First-principles data

Crystal, Symmetry, Case, measured, Method, Remark, Result
In4Se3S, Cm, "sheet, 2 layers", -, HSE06@PBE, -, theoretical E_g 1.7 eV
monoclinic FeKTe2, "C2/c, No. 15", "cadmium-for-iron substitution, biaxial ε_∥ = +3% on (010), doping level 1/8", -, r²SCAN, "doubtful: the moment doesn't fit the electron count, so bands are partly filled on this k-mesh", total spin magnetic moment of the cell 4.587 μB; largest local magnetic moment (spin contribution) 3.383 μB
Mo4Se7S, R3m, "sheet, 2 layers", -, LDA, -, theoretical E_g 1.1 eV
tetragonal Cr2CuSe4, "I4_1/amd, No. 141", "antimony-for-copper substitution, 1 out of 4", -, GGA-PBEsol, "doubtful: the average over energy may be far from the value at the Fermi level itself, and can even change the other way", DOS near E_F (about ±0.4 eV) 0.290 states/eV per atom
Al2O3, R-3, -, Al2O3 (R-3c): volume 8.48 Å³/atom (diffraction), GGA-PBEsol, -, cell volume per atom 9 Å³/atom
RbO, Immm, "(100) surface, 10.4 Å film", -, GGA-PBE, -, specific surface energy 0.4 J m-2
full-Heusler Fe2SnTi(110), -, 4.2 Å thick film, -, GGA-PBE, doubtful, DOS near E_F (about ±0.2 eV) 1.590 states/eV per atom
YNbO4, P2/c, "Ca substituting for Y, 1 in 4", -, PET-OMat-S (machine-learned potential), -, substitution energy 3.6 eV